First-principles data

C4CaCd3O12 [#2] by MACE-MPA-0 (machine-learned potential) => enthalpy of formation -1.73 eV/atom
N4Si2Zr [#227] by DFT (PBEsol) => enthalpy of formation -1.11 eV/atom
cubic barium dichloride by DFT (PBE) => enthalpy of formation -2.63 eV/atom; vs measured: BaCl2 (α, Pnma): formation enthalpy -858.6 kJ/mol (298.15 K, solution calorimetry)
TiIrSi2 [Pmc21] by DFT (PBEsol) => enthalpy of formation -0.59 eV/atom
ordered CdS0.5Se0.5 [#26] by PBEsol+D3(BJ) (remark: doubtful: it includes the strain energy of another functional's geometry) => enthalpy of formation -0.57 eV/atom
gallium(III) antimonide by PBE+D4 => enthalpy of formation -0.11 eV/atom; vs measured: formation enthalpy -41.9 kJ/mol, or -0.217 eV per atom
SnPbSi3Ge5 [P1] by PET-OMat-S (machine-learned potential) => enthalpy of formation 0.10 eV/atom
YTaMoW3 [R3m] by r2SCAN meta-GGA (remark: doubtful: it includes the strain energy of another functional's geometry) => enthalpy of formation 0.11 eV/atom
BrInSb2Se4 [#12], 2D form, 1L nanosheet by MACE-MPA-0+D3(BJ) (machine-learned potential) => enthalpy of formation -0.38 eV/atom
K2TaNbO6 [I4mm] by r2SCAN meta-GGA => enthalpy of formation -2.85 eV/atom
Al2AsBi [#156] by MACE-MPA-0 (machine-learned potential) => enthalpy of formation -0.13 eV/atom
Ag6AsO8P [#195] by SevenNet-l3i5 (machine-learned potential) => enthalpy of formation -0.85 eV/atom